Calculated properties

According to PBEsol, ScPO₄ (space group Cmmm) has a volume of 10 A^3/atom. Experiment gives ScPO4 (I41/amd) a volume of 10.43 Å³/atom (diffraction).
According to vdW-DF, LaRuZnB2 (space group I-4m2) has a density of electronic states g(E) within roughly 0.2 eV on either side of the Fermi level of 0.731 states/eV per atom.